First-principles data

| formula | symmetry | system | theory | remark | result | experiment |
|---|---|---|---|---|---|---|
| ZrW2MoN4 | P2/m | +1.6% uniaxial strain along [100], other dimensions held | DFT-PBEsol | - | strain energy Es 4.278 meV/atom; stress along the uniaxial loading direction (positive for tension) 8.467 GPa | - |
| cubic CoPt | Pm-3m, #221 | - | DFT-r2SCAN | - | D(E) averaged from about 0.2 eV below to about 0.2 eV above EF 0.769 states/eV per atom; mean Fermi speed 4.567 10⁵ m/s; spin polarisation near the Fermi level -77.22 %; largest local spin magnetic moment μ_spin 2.200 Bohr magnetons | CoPt (CuAuI type, P4/mmm): ordered moment = 1.6 μB (for Co, ordered) |
| cubic NaCu3HfSe4 | P-43m, #215 | - | DFT-PBEsol | - | ρ 5.698 g cm⁻³; average nearest-neighbor distance 2.504 angstrom; lattice parameter along the a axis 5.909 angstrom; avg. NN distance at the Na site (4 neighbors) 2.658 angstrom | - |
| wurtzite AlN | P6_3mc, #186 | - | DFT-PBEsol | - | K0 202 GPa | bulk modulus = 210 GPa (wurtzite, derived from measured elastic constants) |
| Mg2SiSe6S | - | sheet, +0.75% biaxial strain in its plane | DFT-PBE | doubtful: the cells may differ in a second way, such as a distortion that only some of them made, so their differences needn't come from the stated change | conduction band minimum below the vacuum level 5.18 eV | - |
| hcp Cu | - | - | DFT-r2SCAN | - | volume 11.6 Å³/atom | Cu (Fm-3m): volume = 11.83 Å³/atom (diffraction) |
| rhombohedral GdYNi7 | R-3m, #166 | - | PBE+U | - | largest local spin magnetic moment μ_spin 6.930 Bohr magnetons | - |
| trigonal InGaAlSb3 | P3m1, #156 | +2.25% strain along [1-100], no Poisson relaxation | PW91 | - | strain energy Es 3.934 meV/atom; stress along the uniaxial loading direction (positive for tension) 1.697 GPa | - |
| cubic La3AlC | Pm-3m, #221 | -1.5% isotropic strain within the (001) plane | PBEsol+SOC | doubtful: the k-mesh, or the interpolation on it, may be too coarse | D(E) averaged from about 0.2 eV below to about 0.2 eV above EF 0.768 states/eV per atom | - |
| trigonal Sc2Ge2Te5 | P-3m1, #164 | - | DFT (LDA) | doubtful: it includes the strain energy of another functional's geometry | ΔEf -0.66 eV atom⁻¹ | - |
| orthorhombic Na4P3Br3 | Imm2, #44 | - | DFT-PBE | - | electron effective mass m* 0.98 mₑ | - |
| hexagonal NbTaN2 | P-6m2, #187 | - | DFT-PBE | - | ρ 11.46 g cm⁻³; average nearest-neighbor distance 2.233 angstrom; lattice parameter along the a axis 2.956 angstrom; c lattice constant 5.783 angstrom; avg. NN distance at the Ta site (6 neighbors) 2.230 angstrom | - |